Computed values

HISS+SOC run on AsNV2 in #194 (remark: doubtful: it relaxed to a cell whose proportions differ from the given one's by over 8%) finished: average volume per atom = 11.4 Å³/atom
HSE run on FeMnSn2 in #225 (remark: without LO-TO splitting) finished: highest phonon wavenumber at q = 0 (without LO–TO splitting) = 137 cm^-1
r²SCAN run on Cu2MoTi in #44 finished: mass density = 8.174 g/cm^3, ⟨dNN⟩ = 2.638 Å, lattice constant a = 3.727 Å, b = 3.734 Å, c-axis length = 7.910 Å, average of the 12 shortest interatomic distances from the Cu site = 2.691 Å
SevenNet-l3i5 (machine-learned potential) run on C2InSeTi4 in #187 finished: shear modulus (VRH average) = 68.13 GPa, Hill-averaged Young's modulus = 175.8 GPa, C11 = 237.7 GPa, C12 = 92.06 GPa, C13 = 87.30 GPa, C33 = 250.9 GPa
r²SCAN run on ordered Mg0.5Zn0.5Te in #115, (001)-plane biaxial strain: -0.75% finished: calculated E_gap = 2.25 eV
HSE run on ordered Ga0.2Al0.8P0.2As0.8 in #44 finished: calculated minimum direct band gap = 2.199 eV, direction-averaged hole mass mh (harmonic mean) = 0.252 mₑ, shear modulus (VRH average) = 46.29 GPa, Hill-averaged Young's modulus = 115.9 GPa, Hill-averaged Poisson ratio = 0.252, Vickers hardness (empirical model) = 6.989 GPa
SevenNet-l3i5 (machine-learned potential) run on ZrSiO4 in I41/amd, +4.5% biaxial strain in the (110) plane, other dimensions held finished: strain energy = 63.80 meV/atom, mean in-plane normal stress in the tension-positive convention = 18.38 GPa
rVV10 run on LuHAt2 in P63/mmc finished: C33 = 39.89 GPa, C44 = 6.67 GPa, Hill-averaged Poisson ratio = 0.290
r2SCAN+D3(BJ) run on 2H-WS2 in P63/mmc finished: mass density = 7.638 g/cm^3, ⟨dNN⟩ = 2.404 Å, lattice constant a = 3.167 Å, c-axis length = 12.41 Å, average bond length from S to its 3 closest atoms = 2.404 Å; vs experimental value: density 7.725 g/cm³ (single crystal, X-ray density, X-ray diffraction), a = 3.154, c = 12.362 Å (tungstenite)
PET-OMat-S (machine-learned potential) run on ordered NaGaSe1.5Te0.5 in #5 finished: bulk modulus = 26 GPa
rVV10 run on germanium monoselenide in #139, pressurized to 2 GPa finished: average volume per atom = 23.8 Å³/atom; vs experimental value: GeSe (Pnma) at ambient pressure: volume 22.57 Å³/atom (diffraction)
DFT-LDA run on AlMnPb in #107 (remark: doubtful: it relaxed to a cell whose proportions differ from the given one's by over 8%) finished: net magnetic moment μ = 1.11 Bohr magnetons per atom
SevenNet-l3i5 (machine-learned potential) run on AsB2Ga2P3 in #6 finished: ΔEf = -0.19 eV/atom
HSE run on Br4Cs2O2Os in #12 finished: calculated E_gap = 3.13 eV
HISS+SOC run on ordered Ga0.5Al1.5NSb in #156 finished: calculated E_gap = 0.00 eV
r2SCAN+rVV10 run on tungsten oxytribromide in #12, uniaxial [100] strain of -2% finished: longest Br–X distance (X = first-shell neighbor) = 2.638 Å